Simulation summary

α-MoB2 (space group P6/mmm), +3% biaxial strain in the (11-20) plane / r2SCAN-L / V/N 9 Å^3/atom [experimental value: unstrained MoB2 (P6/mmm): volume 8.36 Å³/atom (diffraction)]
tetragonal LiAgAl2Se4 (space group I-42m) / DFT-HSE06 / V/N 24 Å^3/atom
orthorhombic C4H6Se2 (space group Fdd2) / rVV10 / V/N 13 Å^3/atom
cubic Zn3CuO4 (space group P-43m) / mBEEF / V/N 12 Å^3/atom
double perovskite Sr2AlNbO6 / DFT-r2SCAN / V/N 12 Å^3/atom
beta-FeSi2, -2% biaxial strain in the (010) plane / DFT-PBEsol / V/N 12 Å^3/atom [experimental value: unstrained FeSi2 (Cmce): volume 12.54 Å³/atom (diffraction)]
monoclinic Ni2CoAuSe8 (space group C2/m) / PET-OMat-S (machine-learned potential) / V/N 19 Å^3/atom
wolframite-type InVO4, -1% biaxial strain in the (100) plane / DFT-r2SCAN / V/N 11 Å^3/atom [experimental value: unstrained InVO4 (Cmcm): volume 13.53 Å³/atom (diffraction)]